Formula & Symmetry & Case & expt. & Method & Result \\
\hline
h-BN & - & sheet, 3-layer-thick film & BN (hexagonal (layered), P63/mmc): smallest direct gap = 6.42 eV (film, 300 K, photocurrent excitation spectroscopy) & rMGGAC & theoretical lowest direct bandgap 5.843 eV \\
PtLa$_2$Se (11$\bar{2}$0) surface & R$\bar{3}$m & 12.4 Å thick layer & - & r²SCAN+SOC & density of states N(E) averaged over approximately E$_F$ ± 0.2 eV 0.572 states/eV per atom \\